First-principles data

## CdGaSbTe [R3m, #160]
HSE results
computed minimum vertical gap between the valence and conduction bands: 0.59 eV
computed band-gap energy (incl. SOC): 0.32 eV
D_calc: 5.61 g/cm³
energy relative to competing phases: 45 meV atom⁻¹

## SrGeSe2 [Pmc2_1, #26]
HSE results
computed minimum vertical gap between the valence and conduction bands: 1.21 eV

## AuI2 [P-1, #2]
HSE results
computed minimum vertical gap between the valence and conduction bands: 0.73 eV

## ZnGaSbTe [R3m, #160]
HSE06+D3 results
computed minimum vertical gap between the valence and conduction bands: 1.46 eV
computed band-gap energy (incl. SOC): 1.20 eV
D_calc: 5.78 g/cm³
energy relative to competing phases: 29 meV atom⁻¹

## CsNdCdTe3 [Cmcm, #63]
HSE results
remark: 4f levels left out
computed minimum vertical gap between the valence and conduction bands: 2.22 eV
computed band-gap energy (incl. SOC): 1.90 eV

## SmAlO3 [Pnma, #62]
PBE0 results
remark: 4f levels left out
computed minimum vertical gap between the valence and conduction bands: 7.11 eV
computed band-gap energy (incl. SOC): 7.07 eV

## AlSe [P6_3/mmc, #194]
r²SCAN+rVV10 results
computed minimum vertical gap between the valence and conduction bands: 2.66 eV

## ordered CdTe0.25Se0.75 [Pmm2, #25]
HSE results
computed minimum vertical gap between the valence and conduction bands: 1.28 eV
computed band-gap energy (incl. SOC): 1.14 eV

## Ga2GeO5 [P-1, #2]
HSE results
computed minimum vertical gap between the valence and conduction bands: 4.70 eV
D_calc: 5.72 g/cm³
energy relative to competing phases: 17 meV atom⁻¹
expt.: Ga2GeO5 (Pnnm): density 4.98 g/cm³

## NaNdW2O8 [I-4]
HSE results
remark: 4f levels left out
computed minimum vertical gap between the valence and conduction bands: 5.71 eV
computed band-gap energy (incl. SOC): 5.56 eV

## ZnBe2Se3 [Cc, #9]
HSE results
computed minimum vertical gap between the valence and conduction bands: 3.81 eV

## Tb(CN2)F [Cmcm]
HSE results
remark: 4f levels left out
computed minimum vertical gap between the valence and conduction bands: 4.06 eV

## MgBe2Se3 [Cmc2_1, #36]
HSE results
computed minimum vertical gap between the valence and conduction bands: 4.47 eV

## HoScO3 [Pnma]
HSE results
remark: 4f levels left out
computed minimum vertical gap between the valence and conduction bands: 6.40 eV
computed band-gap energy (incl. SOC): 6.38 eV
expt.: HoScO3 (Pnma): band gap 5.95 eV (film, ellipsometry)

## ordered Ga0.2Al0.8Sb [Imm2, #44]
HSEsol results
computed minimum vertical gap between the valence and conduction bands: 1.76 eV
computed band-gap energy (incl. SOC): 1.32 eV
D_calc: 4.55 g/cm³
energy relative to competing phases: 2 meV atom⁻¹
expt.: Ga0.2Al0.8Sb (alloy, F-43m): band gap 1.49 eV (300 K, cast ingot, p-type 8.6e17 to 2.8e18 cm-3, optical)

## CdAl4Sb4S [I-4, #82]
HSE results
computed minimum vertical gap between the valence and conduction bands: 1.66 eV